Calculated properties

With SCAN+rVV10, we obtain for Te3As4 (R-3m) (-2.4% biaxial strain in the (0001) plane) a density of states N(E) averaged over approximately E_F ± 0.2 eV of 0.143 states/eV per atom, an E_strained − E_unstrained of 9.987 meV/atom and a mean in-plane normal stress in the tension-positive convention of -2.495 GPa.
With r²SCAN, we obtain for the Ni-Cu-Al compound NiCuAl (Imma) (at 4.5 GPa) an a of 4.556 Å, a length of lattice vector b of 4.786 Å, a lattice constant c of 6.579 Å, a density of 6.908 g/cm³ and an average nearest-neighbour interatomic distance of 2.439 Å.
With GGA-PBEsol, we obtain for the Ba-Cu-Zn compound Ba5CuZn4 (P4/mmm) (remark: without LO-TO splitting) a highest-frequency Γ mode without LO–TO splitting of 106 cm^-1.
Calculations on spinel zinc gallate (Fd-3m) (+0.5% biaxial strain in the (001) plane) with M08-HX yield a calculated band gap of 7.95 eV.
With r²SCAN, we obtain for the Y-Al-Zn compound Y4Al5Zn (Amm2) an a of 4.473 Å, a length of lattice vector b of 3.672 Å, a lattice constant c of 27.17 Å, a density of 4.137 g/cm³, an average nearest-neighbour interatomic distance of 2.800 Å and a shortest bond length from Al to its first coordination sphere of 2.536 Å.
Calculations on the Ca-Tl-Bi compound CaTl2Bi2 (I4/mmm) with r2SCAN-L (remark: doubtful: it includes the strain energy of another functional's geometry) yield a formation energy of -0.23 eV atom⁻¹.
With r²SCAN, we obtain for the calcium copper fluoride Ca2CuF8 (C2/m) (+1% biaxial strain in the (010) plane) a largest Ca–ligand distance in the first coordination shell of 2.489 Å and an ε_zz (z normal to the (010) plane) of -0.469 %.
With r2SCAN+D3(BJ), we obtain for C18H10Cl2As2 (P21/c) a CBM effective mass of 2.33 m₀.
Calculations on the calcium titanium lead oxide CaTiPb2O6 (F-43m) with mBJ yield a median photon energy hν for optical transitions of 6.433 eV.
With HSE06@PBE, we obtain for the cesium lithium tin chloride CsLiSn4Cl10 (I422) a calculated band gap of 3.76 eV.
With r²SCAN, we obtain for the Ta-Ir-Cu compound Ta4IrCu3 (Pmmm) (+2.25% uniaxial strain along [010], other dimensions held) a density of states N(E) averaged over approximately E_F ± 0.2 eV of 0.746 states/eV per atom, an E_strained − E_unstrained of 5.783 meV/atom and a uniaxial stress (+ tensile, − compressive) of 5.479 GPa.
When unstrained ZnS (4-layer polytype, P63mc) is measured, the volume is 19.81 Å³/atom (diffraction). Calculations on rocksalt zinc sulfide (-1.6% biaxial strain in the (001) plane) with r²SCAN yield an average volume per atom of 16.0 Å³ per atom.